Calculated properties

## Cu3Ti5 (P4/mmm)
hybrid DFT (HSE06) results
remark: without LO-TO splitting
highest zone-center phonon: 309 cm⁻¹

## CdLaMg2P3 (P6_3/mmc)
DFT-PBEsol results
remark: without LO-TO splitting
highest zone-center phonon: 403 cm⁻¹

## 4H-S2Sn, at 2 GPa
rev-vdW-DF2 results
remark: without LO-TO splitting
highest zone-center phonon: 350 cm⁻¹
experiment: S2Sn (P-3m1) at ambient pressure: highest zone-centre phonon 339 cm⁻¹ (single crystal, room-temperature far-infrared reflectivity)

## Au3Ag2 (C2/m)
MACE-MPA-0 (machine-learned potential) results
remark: without LO-TO splitting
highest zone-center phonon: 134 cm⁻¹

## Ga2In2SSe3 (Pm), -3% biaxial strain in the (001) plane, other dimensions held
rVV10 results
remark: without LO-TO splitting
highest zone-center phonon: 296 cm⁻¹

## AlScSi (Cmcm)
hybrid DFT (HSE06) results
remark: without LO-TO splitting
highest zone-center phonon: 400 cm⁻¹

## CN2O2Y2 (P-3m1), +2.25% shear strain between [11-20] and [1-100]
DFT-PBEsol results
remark: without LO-TO splitting
highest zone-center phonon: 2114 cm⁻¹

## MgZn3Se3Te (Pmm2), on the lattice of CdZn3Se3Te
hybrid DFT (HSE06) results
remark: without LO-TO splitting
highest zone-center phonon: 308 cm⁻¹

## CrMoV2 (Fm-3m)
PET-OMAD-S (machine-learned potential) results
remark: without LO-TO splitting
highest zone-center phonon: 312 cm⁻¹

## Hf3O8W (Immm), on the lattice of Ir3WO8
DFT-PBEsol results
remark: without LO-TO splitting
highest zone-center phonon: 930 cm⁻¹

## AlBP2 (Pmn21), +0.75% uniaxial strain along [100]
DFT-PBEsol results
remark: without LO-TO splitting
highest zone-center phonon: 683 cm⁻¹

## HfO4Ti (I4_1md), +3.6% uniaxial strain along [001]
DFT (r2SCAN) results
remark: without LO-TO splitting
highest zone-center phonon: 810 cm⁻¹

## Hg2PI2 (P-1)
PET-OMat-S+D3(BJ) (machine-learned potential) results
remark: without LO-TO splitting
highest zone-center phonon: 420 cm⁻¹

## In2Ga3AlSb6 (P3m1)
DFT-PBEsol results
remark: without LO-TO splitting
highest zone-center phonon: 311 cm⁻¹

## Au2Ga2MgY (P-3m1)
DFT-PBEsol results
remark: without LO-TO splitting
highest zone-center phonon: 244 cm⁻¹

## ZnAl2SnN4 (I-4)
DFT (r2SCAN) results
remark: without LO-TO splitting
highest zone-center phonon: 714 cm⁻¹